compound; space group; system; method; remark; result; measured
ordered ScSb₀.₂P₀.₈; #71; lattice parameters set to Y₅SbP₄ values; GGA-PBEsol; without LO-TO splitting; highest Γ-point phonon frequency 268 cm-1; -
Bi₂Pb₂STe₄; #160; -; rVV10; -; mean atomic volume 35 Å³/atom; -
HfCaGeO₅; #15; (001)-plane biaxial strain: +1%; r²SCAN; -; mean atomic volume 13 Å³/atom; -
NaRhS2; P-3m1; +1% uniaxial strain along [11-20]; GGA-PBEsol; -; "energy difference ΔE with respect to the unstrained lattice 0.681 meV per atom; tension-positive uniaxial stress 1.250 GPa"; -
K2SrMg2S4; C2/m; -; GGA-PBEsol; -; formation energy -1.5 eV atom⁻¹; -
Sn₃NO₄F₃; #146; -; B1WC; -; calculated direct gap Eg,dir 2.813 eV; -
ScLaRb₂S₄; #164; -; GGA-PBEsol; -; electron effective mass m* 0.73 m₀; -
InAl₃P₃Bi; #156; external pressure of 4.5 GPa; HSEsol; -; lowest q = 0 optical phonon frequency ν_opt (minus sign if imaginary) 33.92 cm-1; -
CdZn2Se3; Cc; -; PET-MAD-S 1.6 (machine-learned potential); -; mean atomic volume 25 Å³/atom; -
PdSi; #198; -; LDA; -; calculated band-gap energy 0.0 eV; PdSi (B31, Pnma): band gap = 0 eV (a metal, no gap)
InGeCrF₆; #143; uniaxially strained by -0.75% along [11-20]; LDA; -; largest local magnetic moment (spin contribution) 2.697 μ_B; -
GePSe; #2; -; vdW-DF3-opt1; -; mean atomic volume 23 Å³/atom; -
ZnIn2GeO6; R3; -; MACE-MPA-0 (machine-learned potential); -; B0 99 GPa; -
AlRuZr₄C₂; #187; -; LDA; -; mean atomic volume 16 Å³/atom; -
CaCs₂ICl₃; #71; -; LDA; -; mean atomic volume 38 Å³/atom; -
ZnMgCd₄Se₅Te; #8; under biaxial strain of -3% in the (001) plane, other dimensions fixed; PET-OMat-S (machine-learned potential); without LO-TO splitting; highest Γ-point phonon frequency 310 cm-1; -
W3P; Pm-3n; -; PET-MAD-S 1.6 (machine-learned potential); -; formation energy 0.2 eV atom⁻¹; -
Ag₃NO₃S; #161; -; GGA-PBEsol; -; mean atomic volume 14 Å³/atom; Ag3NO3S (P213): volume = 15.58 Å³/atom (diffraction)
In₂AuPtTi₂; #187; -; HSE; -; N(E) within ~0.2 eV of EF 0.376 states/eV per atom; -
Ti₂Zr₃VN₆; #164; -; PET-OMat-S (machine-learned potential); -; "modulus of rigidity (Hill average) 132.2 GPa; aggregate Young's modulus Y (VRH) 335.7 GPa; stiffness matrix element C11 395.9 GPa; stiffness matrix element C12 146.1 GPa; stiffness matrix element C13 174.6 GPa; stiffness matrix element C33 401.5 GPa"; -
AgZnZrHf; #99; -; r2SCAN+SOC; -; "N(E) within ~0.2 eV of EF 0.369 states/eV per atom; average Fermi velocity 4.897 10⁵ m/s"; -
InScS₃; #11; -; HSE06+D3; -; "minimum first-shell distance around In 2.382 angstrom; longest In–X distance (X = first-shell neighbor) 2.574 angstrom"; -
HfRe; Pm-3m; -; SevenNet-0 (machine-learned potential); -; formation energy -0.4 eV atom⁻¹; -
SrPd2In; P63/mmc; -1% uniaxial strain along [11-20]; PET-OMat-S (machine-learned potential); -; "energy difference ΔE with respect to the unstrained lattice 0.544 meV per atom; tension-positive uniaxial stress -0.737 GPa"; -